{"formula": "NbBSn₂", "sg": "R3m", "xc": "PBEsol", "calculated density [g/cm3]": 7.632, "average nearest-neighbor distance [angstrom]": 2.493, "lattice constant a [angstrom]": 3.298, "c [angstrom]": 23.64, "mean distance between the Sn site and its first-shell neighbors [angstrom]": 3.142}
{"formula": "delta′-Ti₂N", "case": "(001) plane strained biaxially by -3%", "measured": "unstrained Ti2N (I41/amd): volume = 12.58 Å³/atom (diffraction)", "xc": "PBE", "cell volume per atom [Å³ per atom]": 12.2}
{"formula": "MgGeNP", "sg": "P3m1", "xc": "MACE-MPA-0 (machine-learned potential)", "wavenumber of the lowest-lying optical phonon at the Brillouin zone centre (negative if imaginary) [1/cm]": 143.5}
{"formula": "W₂TiVSe₈", "sg": "Cmm2", "xc": "LAK", "remark": "doubtful: it includes the strain energy of another functional's geometry", "heat of formation [eV atom⁻¹]": -0.41}
{"formula": "Sn₄GeSi₃", "sg": "Pm", "xc": "SevenNet-0 (machine-learned potential)", "heat of formation [eV atom⁻¹]": 0.13}
{"formula": "AlGaN₂", "sg": "Pmma", "xc": "rev-vdW-DF2", "cell volume per atom [Å³ per atom]": 15.4}
{"formula": "WTaSi₂", "sg": "Pmc2₁", "xc": "r2SCAN", "heat of formation [eV atom⁻¹]": -0.18}
{"formula": "ZnSiN2", "sg": "R3m", "case": "-1.6% biaxial strain in the (0001) plane", "xc": "PET-MAD-S 1.6 (machine-learned potential)", "cell volume per atom [Å³ per atom]": 10.2}
{"formula": "CuAlTe₂", "sg": "P3m1", "case": "pressurized to 4 GPa", "xc": "LDA", "remark": "without LO-TO splitting", "top zone-centre optical mode [1/cm]": 388}
{"formula": "Mo3W5N8", "sg": "C2/m", "xc": "r2SCAN", "remark": "doubtful: it includes the strain energy of another functional's geometry", "ΔE vs. Cm order [meV/atom]": 16.05}
{"formula": "RbMn₂F₇", "sg": "Cmmm", "xc": "r2SCAN", "net spin moment [μB per atom]": 0.00}
{"formula": "tetragonal PbTiO₃", "sg": "P4mm", "case": "under uniaxial strain of +3% in the [001] direction", "measured": "unstrained PbTiO3 (P4mm): volume = 12.63 Å³/atom (diffraction)", "xc": "PBEsol", "cell volume per atom [Å³ per atom]": 12.9}
{"formula": "Mo6SbS8", "sg": "R-3", "case": "+1.5% biaxial strain in the (0001) plane", "xc": "rev-vdW-DF2", "DOS within ~0.4 eV of E_F [states/eV per atom]": 0.431}
{"formula": "MoS₂", "case": "2D sheet", "xc": "AM05", "conduction band minimum below the vacuum level [eV]": 4.06}
{"formula": "RbLuSe₂", "sg": "R3̄m", "case": "applied [112̄0]–[11̄00] shear of +4.5%", "xc": "PBE", "wavenumber of the lowest-lying optical phonon at the Brillouin zone centre (negative if imaginary) [1/cm]": 60.27}
{"formula": "cubic perovskite BaZrO₃", "case": "under uniaxial strain of +2% in the [111] direction, other dimensions fixed", "measured": "unstrained BaZrO3 (cubic perovskite, Pm-3m): smallest direct gap = 4.89 eV (UV-visible transmittance)", "xc": "HSE06@PBE", "calculated minimum direct band gap [eV]": 5.177}
{"formula": "Pb2HfTiO6", "sg": "P4mm", "xc": "PBE", "remark": "doubtful", "c [angstrom]": 8.513}
{"formula": "ScHf₂Nb", "sg": "Pmm2", "xc": "PBE", "calculated band gap E_g [eV]": 0.00}
{"formula": "1T-HfSe2", "sg": "P-3m1", "case": "-1.5% biaxial strain in the (0001) plane", "xc": "rev-vdW-DF2", "wavenumber of the lowest-lying optical phonon at the Brillouin zone centre (negative if imaginary) [1/cm]": 96.25}
{"formula": "TiNbC₂", "sg": "P4/mmm", "xc": "PBE", "remark": "without LO-TO splitting", "top zone-centre optical mode [1/cm]": 594}
{"formula": "CoAuCu₂Sn₄", "sg": "P3m1", "xc": "PBE", "calculated band gap E_g [eV]": 0.00}
{"formula": "Ti2W2VN5", "sg": "I4mm", "xc": "LAK", "DOS within ~0.2 eV of E_F [states/eV per atom]": 0.432}
{"formula": "HfSSe", "case": "sheet, +1.5% biaxial strain in its plane", "xc": "LDA", "directional harmonic mean hole mass ⟨1/m_h*⟩⁻¹ [mₑ]": 0.188, "E_strain [meV/atom]": 4.616, "average in-plane stress (tensile positive) [N/m]": 1.347}
{"formula": "Ga4AsSb3", "sg": "Fmm2", "case": "Amm2 order with 50% unlike pairs", "xc": "MACE-MPA-0 (machine-learned potential)", "ΔE vs. Pmm2 order [meV/atom]": -2.326}
{"formula": "rock-salt InN", "sg": "Fm-3m", "xc": "GFN1-xTB (tight binding)", "modulus of rigidity (Hill average) [GPa]": 72.06, "VRH-averaged elastic modulus E [GPa]": 181.1, "ΔE relative to the WZ phase [meV/atom]": 123.2, "VRH Poisson's ratio": 0.257, "v_L (polycrystal) [km s⁻¹]": 5.433, "transverse wave speed c_T in a polycrystalline solid [km s⁻¹]": 3.109}
{"formula": "GdTiSb₃", "sg": "Pbcm", "xc": "PBE+U", "largest atomic spin magnetic moment [Bohr magnetons]": 6.920}
{"formula": "Al6PAs5", "sg": "Pm", "case": "-4.5% biaxial strain in the (001) plane, other dimensions held", "xc": "HSE06@PBE", "calculated band gap E_g [eV]": 1.60}
{"formula": "TaW₆Mo", "sg": "P2/m", "case": "(001) plane strained biaxially by -2%", "xc": "PET-OMAD-S (machine-learned potential)", "E_strain [meV/atom]": 17.37, "average in-plane stress (tensile positive) [GPa]": -8.909}
{"formula": "bcc Mo", "measured": "volume = 15.58 Å³/atom (diffraction)", "xc": "optB86b-vdW", "cell volume per atom [Å³ per atom]": 15.6}
{"formula": "Fe₂CoNi", "sg": "I4/mmm", "xc": "MACE-MPA-0 (machine-learned potential)", "modulus of rigidity (Hill average) [GPa]": 54.58, "VRH-averaged elastic modulus E [GPa]": 146.0, "elastic modulus C11 [GPa]": 187.7, "elastic modulus C12 [GPa]": 107.8, "elastic modulus C13 [GPa]": 148.2, "elastic modulus C33 [GPa]": 186.8}
{"formula": "Mn2Fe2CoNi3", "sg": "P4mm", "xc": "PBEsol", "lattice constant a [angstrom]": 2.433, "c [angstrom]": 14.14, "calculated density [g/cm3]": 9.062, "average nearest-neighbor distance [angstrom]": 2.419, "distance from nickel to the closest atom in its first coordination shell [angstrom]": 2.433, "maximum first-shell Ni–neighbour separation r_max [angstrom]": 2.497}
{"formula": "CoAgCu₂", "sg": "P4/mmm", "xc": "PBE", "DOS within ~0.2 eV of E_F [states/eV per atom]": 0.798, "spin polarization near the Fermi level [%]": -67.42, "largest atomic spin magnetic moment [Bohr magnetons]": 1.644}